First-principles data

GW (G0W0@PBE) predicts that TlAlPAs (space group R3m) has a theoretical smallest valence-to-conduction band gap at the same k-point of 0.659 eV.

HSE06@PBE gives cubic BaO$_3$Zr (space group #221) (+2.4% biaxial (110) strain at constant perpendicular cell length) a theoretical smallest valence-to-conduction band gap at the same k-point of 5.031 eV. Measurements on unstrained BaO3Zr (cubic perovskite, Pm-3m) find a smallest direct gap of 5.3 eV (Gamma-Gamma).

GW (G0W0@PBE) gives B2 FLi (P = 6 GPa) a theoretical smallest valence-to-conduction band gap at the same k-point of 13.46 eV. Experimentally, FLi (Fm-3m) at ambient pressure has a band gap of 13.7 eV (single crystal, optical absorption).

PBE+D3(BJ) predicts that AgAuS (space group Cmcm) has a theoretical smallest valence-to-conduction band gap at the same k-point of 0.465 eV.

GGA-PBE predicts that CaO$_6$SnTi$_2$ (space group #38) has a theoretical smallest valence-to-conduction band gap at the same k-point of 1.799 eV.

SCAN predicts that CGeSi$_{14}$ (space group #111) has a theoretical smallest valence-to-conduction band gap at the same k-point of 0.473 eV.

GGA-PBE gives a sheet of SnGeO2 (+2.4% uniaxial strain along a shortest lattice vector, other dimensions held) a theoretical smallest valence-to-conduction band gap at the same k-point of 3.113 eV.

GGA-PBE predicts that ordered Al$_{0.25}$Ga$_{0.75}$N (space group #156) (-2.25% strain applied along the [11$\bar{2}$0] axis) has a theoretical smallest valence-to-conduction band gap at the same k-point of 2.376 eV. Experiment gives Al0.25Ga0.75N (alloy, P63mc) a band gap of 3.95 eV (film, 106 nm, 300 K, spectroscopic ellipsometry).

optB86b-vdW gives Tl2PbSnIBr5 (space group Pmmm) a theoretical smallest valence-to-conduction band gap at the same k-point of 0.561 eV.

HSE03 predicts that α-PbO2-type O$_2$Sn (space group #60) (-2.25% axial strain along [100] at fixed cross-section) has a theoretical smallest valence-to-conduction band gap at the same k-point of 3.106 eV. Experimentally, O2Sn (Pbcn) has a band gap of 3.74 eV (film, optical transmission).

PBE+D3(BJ) predicts that In$_8$SSe$_6$Te (space group #160) ((0001) in-plane biaxial strain of -2%) has a theoretical smallest valence-to-conduction band gap at the same k-point of 0.686 eV.

HSE predicts that OTe$_2$Y$_2$ (space group #187) (+2% axial strain along [0001] at fixed cross-section) has a theoretical smallest valence-to-conduction band gap at the same k-point of 1.384 eV.

RPBE predicts that InN$_2$Y (space group #129) has a theoretical smallest valence-to-conduction band gap at the same k-point of 0.894 eV.

HSE06+D3(BJ) predicts that C$_2$SiTi (space group #156) has a theoretical smallest valence-to-conduction band gap at the same k-point of 1.970 eV.

HSEsol predicts that Hf2S3Se (space group P3m1) (at 2 GPa) has a theoretical smallest valence-to-conduction band gap at the same k-point of 2.089 eV.

HSE predicts that BiSbSe$_2$Te (space group #160) (remark: doubtful: the step to a band edge, which was taken from another method's bands, may not hold here) has a theoretical smallest valence-to-conduction band gap at the same k-point of 0.182 eV. As measured, BiSbSe2Te (tetradymite solid solution, R-3m) has a band gap of 0.3 eV (77 K, scanning tunneling spectroscopy).

HSE gives CuPt-ordered Ga2PAs (space group R3m) a theoretical smallest valence-to-conduction band gap at the same k-point of 1.905 eV. In experiments on GaP0.5As0.5 (alloy, F-43m), the smallest direct gap is 2.04 eV (polycrystal, 1e+17 carriers per cm³, 300 K, electroreflectance).

optB88-vdW gives TaNb2AsO10 (space group Pm) a theoretical smallest valence-to-conduction band gap at the same k-point of 0.830 eV.

GGA-PBEsol gives GeHg$_2$Se$_4$ (space group #82) ((100) in-plane biaxial strain of +0.5%) a theoretical smallest valence-to-conduction band gap at the same k-point of 0.311 eV. When unstrained GeHg2Se4 (I-4) is measured, the band gap is 1.17 eV (powder, UV-vis diffuse reflectance).

GGA-PBE predicts that AlN$_3$Sc$_2$ (space group #71) ((001) in-plane biaxial strain of +0.5%) has a theoretical smallest valence-to-conduction band gap at the same k-point of 1.612 eV.

HSE gives a two-dimensional crystal of ordered W$_{0.5}$Mo$_{0.5}$S$_2$ (+1.5% equibiaxial in-plane strain) a theoretical smallest valence-to-conduction band gap at the same k-point of 2.050 eV.

HSE06@PBE gives Be$_2$ClN$_2$Y (space group #187) ((0001) in-plane biaxial strain of -1.6%) a theoretical smallest valence-to-conduction band gap at the same k-point of 2.706 eV.

HSE06@PBE predicts that O$_6$PbSn$_2$Sr (space group #187) (P = 6 GPa) has a theoretical smallest valence-to-conduction band gap at the same k-point of 4.309 eV.

HSE06@PBE predicts that O$_8$Si$_3$W (space group #5) (remark: doubtful: a missing or small moment may come from starting with too little spin, or none) has a theoretical smallest valence-to-conduction band gap at the same k-point of 2.818 eV.

GGA-PBE gives GaN$_2$Y (space group #115) (+1.5% strain applied along the [001] axis) a theoretical smallest valence-to-conduction band gap at the same k-point of 1.652 eV.

GGA-PBE predicts that Al$_5$InN$_6$ (space group #157) ((0001) in-plane biaxial strain of -1.5%) has a theoretical smallest valence-to-conduction band gap at the same k-point of 2.973 eV.

HSE06@PBE predicts that 2H-CSi (-0.5% strain applied along the [0001] axis) has a theoretical smallest valence-to-conduction band gap at the same k-point of 5.005 eV. When unstrained CSi (3C, F-43m) is measured, the smallest direct gap is 6.0 eV (298 K).

HSE06@PBE gives a two-dimensional crystal of BSb a theoretical smallest valence-to-conduction band gap at the same k-point of 0.597 eV.

HSE gives 2H-AgCoO2 (space group P63/mmc) (+1.5% biaxial strain in the (0001) plane) (remark: doubtful: the step to a band edge, which was taken from another method's bands, may not hold here) a theoretical smallest valence-to-conduction band gap at the same k-point of 3.024 eV.

PW91 gives Ge$_4$SSe$_2$Te (space group #6) ((001) in-plane biaxial strain of +1%) a theoretical smallest valence-to-conduction band gap at the same k-point of 0.705 eV.

PBE+D3(BJ) predicts that ordered Mg$_{0.25}$Zn$_{0.75}$O (space group #121) (+3% biaxial (100) strain at constant perpendicular cell length) has a theoretical smallest valence-to-conduction band gap at the same k-point of 1.076 eV. Experimentally, Mg0.25Zn0.75O (alloy, P63mc) has a band gap of 3.83 eV (film, optical absorption).

PBE+D3(BJ) gives As$_2$Ga$_3$P (space group #156) a theoretical smallest valence-to-conduction band gap at the same k-point of 0.726 eV.